Within evGW0@r2SCAN, In6AlSb7 (R3, #146) is found to have a computed maximum gap around the Fermi energy of 0.551 eV and a computed HOMO-LUMO gap of 0.551 eV.

S_{Se} in Ga3AlSeTe5 (Cm, #8) (1 in 5) was studied in HSE, where its computed maximum gap around the Fermi energy equals 1.273 eV and its computed HOMO-LUMO gap equals 1.273 eV.

V_{Ac}⁰ in Na2AcYS4 (P2/m, #10) (32-atom cell) was studied in r2SCAN50, where its computed maximum gap around the Fermi energy equals 2.173 eV, its computed HOMO-LUMO gap equals 0.000 eV, its total spin moment per cell equals 3 Bohr magnetons and its maximum site-projected spin moment equals 0.440 Bohr magnetons.

Ni_{Mn} in H2MnPCO6 (C2/m, #12) (1 in 4) was studied in PBEsol+U, where its computed maximum gap around the Fermi energy equals 2.946 eV and its computed HOMO-LUMO gap equals 2.946 eV.

Within HSE, MgCu2SiS4 (I-42m, #121) is found to have a computed maximum gap around the Fermi energy of 2.986 eV and a computed HOMO-LUMO gap of 2.986 eV. In experiments on MgCu2SiS4 (Pmn21), the band gap is 3.2 eV (powder, UV/Vis/NIR diffuse reflectance).

Zn_{Bi} in BiFeO3 (R-3, #148) (1 in 8) was studied in r²SCAN, where its computed maximum gap around the Fermi energy equals 0.658 eV and its computed HOMO-LUMO gap equals 0.000 eV.

Se_{Te} in LuAgTe2 (P-3m1, #164) (1 in 18) was studied in HSE, where its computed maximum gap around the Fermi energy equals 1.311 eV and its computed HOMO-LUMO gap equals 1.311 eV.

Within HSE, Zn2Ti3O8 (C2/m, #12) is found to have a computed maximum gap around the Fermi energy of 3.937 eV and a computed HOMO-LUMO gap of 3.937 eV.

4H-SiC (P63mc) was studied in HSE, where its computed maximum gap around the Fermi energy equals 3.238 eV and its computed HOMO-LUMO gap equals 3.238 eV. As measured, SiC (P63mc) has a band gap of 3.2 eV (4H, scanning tunnelling spectroscopy).

V_{N}⁰ (site 3 of 8) in In4GaAl3N8 (Cm, #8) (32-atom cell) was studied in HSE, where its computed maximum gap around the Fermi energy equals 2.021 eV and its computed HOMO-LUMO gap equals 0.000 eV.

V_{Ba}⁰ (3-fold site) in Ba2Mg2Sb2O (P63/mmc, #194) (42-atom cell) was studied in HSE (remark: doubtful: a hybrid seldom loses a moment, so this one has probably kept a false state from its start), where its computed maximum gap around the Fermi energy equals 1.310 eV, its computed HOMO-LUMO gap equals 0.000 eV, its total spin moment per cell equals 0.000 Bohr magnetons and its maximum site-projected spin moment equals 0.000 Bohr magnetons.

Within HSE, Zn_{Ga} (next to 4 As) in GaAlAsSb (R3m, #160) (1 in 8) is found to have a computed maximum gap around the Fermi energy of 0.805 eV and a computed HOMO-LUMO gap of 0.000 eV.

La_{Bi}⁰ (site 1 of 2) in LaBi2AlO6 (R3, #146) (30-atom cell) was studied in GGA-PBEsol, where its computed maximum gap around the Fermi energy equals 2.657 eV and its computed HOMO-LUMO gap equals 2.657 eV.

Within DFT-LDA, Co_{Sc} in Sc2S3 (R-3c, #167) (1 in 16) is found to have a computed maximum gap around the Fermi energy of 0.678 eV and a computed HOMO-LUMO gap of 0.678 eV. When undoped Sc2S3 (Fddd) is measured, the band gap is 2.8 eV.

Mn_{Si} (site 2 of 3) in Ge5Si3 (Pm, #6) (1 in 24) was studied in HSE, where its computed maximum gap around the Fermi energy equals 0.308 eV and its maximum site-projected spin moment equals 4.179 Bohr magnetons.

Within SCAN0, Cl substituting for Se (site 1 of 3) in SeS (P1) (1 in 12) (remark: doubtful) is found to have a computed maximum gap around the Fermi energy of 2.379 eV.